When a (111)-oriented cubic potassium telluride surface (Fm3̄m) (4.8 Å slab) is calculated with HSE06@PBE, the electron affinity χ is 1.32 eV.

We ran DFT-r2SCAN on a (0001) film of alumina (~9 Å thick, outermost Al replaced by In) and found that its electron affinity χ is 2.14 eV.

When a (112̄0)-oriented rhombohedral ordered In₀.₅Al₀.₅N surface (R3m) (8.3 Å slab) is calculated with DFT-PBEsol, the electron affinity χ is 4.37 eV.

We ran PBE+D3(BJ) on a Ge_C center in a sheet of carbon (substitution level 1/32) and found that its electron affinity χ is 4.17 eV.

We ran DFT-PBEsol on the (100) surface of SnGe (Pmma) (6.5 Å film, hydrogen-capped) and found that its electron affinity χ is 3.68 eV.

When a V_Zr⁰ center in a sheet of Hf1 S6 Zr2 (supercell of 27 atoms) is calculated with DFT-PBE (remark: doubtful), the electron affinity χ is 5.06 eV.

When a (112̄0)-oriented 2H-gallium phosphide surface (7.7 Å slab) is calculated with PBE+D3(BJ), the electron affinity χ is 3.80 eV. When GaP (zincblende, F-43m) is measured, the electron affinity is 3.65 eV (300 K).

We ran DFT-PBE on the (110) surface of zinc-blende InSb (F-43m) (9.2 Å film) and found that its electron affinity χ is 3.80 eV. In the lab, it shows an electron affinity of 4.59 eV (single crystal, (110) face, photoelectric threshold minus gap).

We ran DFT (LDA) on a sheet of monoclinic ordered GeS₀.₅Se₀.₂₅Te₀.₂₅ (Cm) (thickness of 2 layers) (remark: doubtful) and found that its electron affinity χ is 4.09 eV.

When a (112̄0)-oriented trigonal Al3 As2 Sb1 surface (P3m1) (6.2 Å slab) is calculated with DFT-r2SCAN, the electron affinity χ is 4.92 eV.

When a (001)-oriented alpha-magnesium hydride surface (P4₂/mnm) (9.0 Å slab) is calculated with DFT-PBE, the electron affinity χ is 2.05 eV.

When a (001)-oriented cubic silicon disulfide surface (Pa3̄) (5.7 Å slab) is calculated with revPBE (remark: doubtful: the cells may differ in a second way, such as a distortion that only some of them made, so their differences needn't come from the stated change), the electron affinity χ is 4.59 eV.

We ran AM05 on a (100)-oriented monoclinic ordered Mg₀.₅Zn₀.₅O surface (C2/m) (6.4 Å slab) and found that its electron affinity χ is 2.68 eV.

We ran PBE0@PBE on the (11-20) surface of Al2CS (R3m) (6.9 Å film) and found that its electron affinity χ is 3.14 eV.

We ran PBE+U on a (110)-oriented monoclinic ordered Hf₀.₅Ti₀.₅O₂ surface (C2/m) (7.2 Å slab) and found that its electron affinity χ is 3.43 eV.

When a (010)-oriented monoclinic gallium(III) selenide surface (5.8 Å slab) is calculated with HSE06@PBE, the electron affinity χ is 3.84 eV.

We ran DFT-HSE06 on a V_Te⁰ center (next to 3 Bi and 3 Sb) in a sheet of Bi1 Sb1 Te3 (supercell of 35 atoms) (remark: doubtful) and found that its electron affinity χ is 4.26 eV.

We ran DFT-HSE06 on the (001) surface of HfZrO4 (P21) (10.5 Å film) and found that its electron affinity χ is 1.42 eV.

We ran DFT-HSE06 on the (11-20) surface of Pb3Sn2SSe4 (R3m) (6.4 Å film) and found that its electron affinity χ is 3.76 eV.

When a sheet of hexagonal ordered InSe₀.₅S₀.₅ (P6₃mc) (thickness of 2 layers) is calculated with HSE06@PBE (remark: doubtful), the electron affinity χ is 4.64 eV.

We ran DFT-PBEsol on a (101̄0)-oriented wurtzite zinc oxide surface (11.4 Å slab) and found that its electron affinity χ is 5.04 eV. As measured, it has an electron affinity of 4.6 eV ((10-10) face).

We ran DFT-PBEsol on a (110) film of LiI (about 10 Å thick, with Na for the outermost Li) and found that its electron affinity χ is 1.87 eV.

We ran DFT-PBE on a (110)-oriented chalcopyrite zinc germanium phosphide surface (9.7 Å slab) and found that its electron affinity χ is 4.58 eV. In experiments on ZnGeP2 (I-42d), the electron affinity is 3.5 eV.

When a (110)-oriented rocksalt sodium chloride surface (10.1 Å slab) is calculated with DFT-PBE, the electron affinity χ is 1.98 eV. In experiments on NaCl (Fm-3m), the electron affinity is 0.5 eV.